Calculated properties

With WC, we obtain for In₆Ga₂N (space group #225) (remark: doubtful) a density of states within about 0.2 eV of the Fermi level of 0.309 states/eV per atom.
With HSE12, we obtain for TiMn₂Se₆ (space group #164) (at a pressure of 4 GPa) a magnetic moment of 0.67 μB per atom.
Calculations on Sr₂Ba₂Mg₂P₂BiSb (space group #8) with PBEsol yield a formation energy of -0.94 eV per atom.
Experimentally, C20H18N4 (P-1) has a volume of 9.88 Å³/atom (296 K, diffraction). Calculations on C₂₀H₁₈N₄ (space group #2) with PET-MAD-S 1.6+D3(BJ) (machine-learned potential) yield a volume of 9.4 Å³ per atom.